Simulation summary

V2Se5 (C2/c) by DFT (PBEsol) -> DOS within ~0.4 eV of EF 0.729 states/eV per atom, near-EF spin polarization 15.12 %, maximum site-projected spin moment 0.820 μ_B
Rb4AuBr3 (Cmmm) by GAM -> εs 5.3
Ba2InO3Br (P4/nmm) by DD-r2SCANH -> calculated band gap 4.40 eV
NaAlSe2 (C2/c), +1.6% (001) biaxial strain by HISS -> calculated minimum vertical band gap 4.066 eV
pyrargyrite Ag3SbS3 by GW (G0W0 from r2SCAN) -> calculated minimum vertical band gap 2.551 eV
Cd3BiClI2 (Pm) by DFT (PBEsol) (remark: doubtful: it relaxed to a cell whose proportions differ from the given one's by over 8%) -> calculated minimum vertical band gap 0.174 eV
TaMo3Au2 (Amm2) by DFT (r2SCAN) -> average distance from Mo to its 12 nearest neighbors 2.892 Å
Hf4N2AsSb (P-6m2) by DFT (PBEsol) -> DOS within ~0.2 eV of EF 0.349 states/eV per atom, isotropic shear modulus μ (Hill approximation) 82.59 GPa, Young's modulus (Voigt–Reuss–Hill average) 214.9 GPa, elastic constant C11 242.7 GPa, elastic constant C12 137.1 GPa, elastic constant C13 142.7 GPa
Ti3MoWAl (I4/mmm) by PET-MAD-S 1.6 (machine-learned potential) -> lowest q = 0 optical phonon frequency ν_opt (minus sign if imaginary) 93.91 cm-1
La3YO (Pm-3m) by DFT (PBEsol) -> DOS within ~0.2 eV of EF 0.840 states/eV per atom, isotropic shear modulus μ (Hill approximation) 32.90 GPa, Young's modulus (Voigt–Reuss–Hill average) 82.96 GPa, elastic constant C11 92.16 GPa, elastic constant C12 40.68 GPa, elastic constant C44 38.76 GPa
Ga3AlP2As2 (P3m1), +1.6% uniaxial strain along [1-100] by DFT (PBEsol) -> ΔE vs. the undeformed cell 2.090 meV per atom, longitudinal stress in uniaxial tension (+) or compression (−) 1.958 GPa
Ru2Rh3Al5 (P4/mmm) by PBEsol+DMFT -> calculated band gap 0.00 eV
Mg2CdZn3Se6 (P3m1) by DFT (PBEsol) -> DOS within ~0.4 eV of EF 0.238 states/eV per atom
BaPt2Zn3 (P6/mmm) by hybrid DFT (HSE06) -> volume per atom 19.8 Å^3/atom
SnGe3 (P3m1) by r2SCAN-L -> DOS within ~0.2 eV of EF 0.055 states/eV per atom
RbCsSe (P4/nmm) by DFT (r2SCAN) -> volume per atom 43.6 Å^3/atom
TiRhPtAu (Pmmm) by PET-OMAD-S (machine-learned potential) -> isotropic shear modulus μ (Hill approximation) 109.0 GPa, Young's modulus (Voigt–Reuss–Hill average) 281.0 GPa, Poisson's ratio from the Hill-averaged bulk and shear moduli 0.289, longitudinal sound speed in the polycrystalline material 4.920 km/s, S-wave velocity of the polycrystalline material 2.681 km/s, Debye temperature from elastic constants 362.1 K
TaNbWMo3 (Pm) by DFT (PBEsol) (remark: doubtful: it relaxed to a cell whose proportions differ from the given one's by over 8%) -> DOS within ~0.2 eV of EF 0.499 states/eV per atom, isotropic shear modulus μ (Hill approximation) 112.0 GPa, Young's modulus (Voigt–Reuss–Hill average) 293.8 GPa, isotropically averaged Drude plasma energy 7.689 eV, bulk resistivity × MFP, directional mean 7.367 10⁻¹⁶ Ω m², Poisson's ratio from the Hill-averaged bulk and shear moduli 0.311
rock-salt BeTe by DFT (PBEsol) -> bulk modulus 73 GPa [expt.: BeTe (zinc blende (B3), F-43m): bulk modulus 66.8 GPa (powder, 300 K)]
MgCd4Se5 (I-4) by PBEsol+D3(BJ) (remark: doubtful: it includes the strain energy of another functional's geometry) -> formation energy -0.60 eV per atom
CsRb5Au2Br4 (C2/m), -1.5% biaxial strain in the (001) plane by DFT (r2SCAN) -> ΔE vs. the undeformed cell 0.924 meV per atom, direction-averaged in-plane stress σip (positive for tension) -0.232 GPa
Nb6V (C2/m) by DFT (r2SCAN) -> lowest q = 0 optical phonon frequency ν_opt (minus sign if imaginary) 87.16 cm-1
wurtzite MgSe (P63mc) by DFT (PBEsol) -> lowest q = 0 optical phonon frequency ν_opt (minus sign if imaginary) 53.86 cm-1, direction-averaged lattice contribution to the thermal conductivity at 300 K 16.05 W/(m·K), κ_lat ⊥ c at 300 K 15.10 W/(m·K), lattice contribution to the c-axis thermal conductivity at 300 K 17.94 W/(m·K), orientation-averaged phonon thermal conductivity at 300 K for isotopically pure material 17.10 W/(m·K)
wurtzite-kesterite Ag2ZnSiS4, uniaxial strain ε = -1% along [001] by hybrid DFT (HSE06) -> d_max from Ag to its first coordination shell 2.625 Å, mean lateral strain ε_lat 0.348 %